PBEsol predicts that Au2AgIn in C2/m has a Poisson's ratio (Hill average) of 0.413, a longitudinal speed of sound in a polycrystal of 3.329 km/s, a transverse speed of sound in a polycrystal of 1.279 km/s and an elastic Debye temperature of 165.3 K.
r2SCAN predicts that KAsF6 in R-3 (-3% uniaxial strain along [0001]) has a volume of 14 Å³/atom. When unstrained KAsF6 (R-3) is measured, the volume is 14.17 Å³/atom (291 K, diffraction).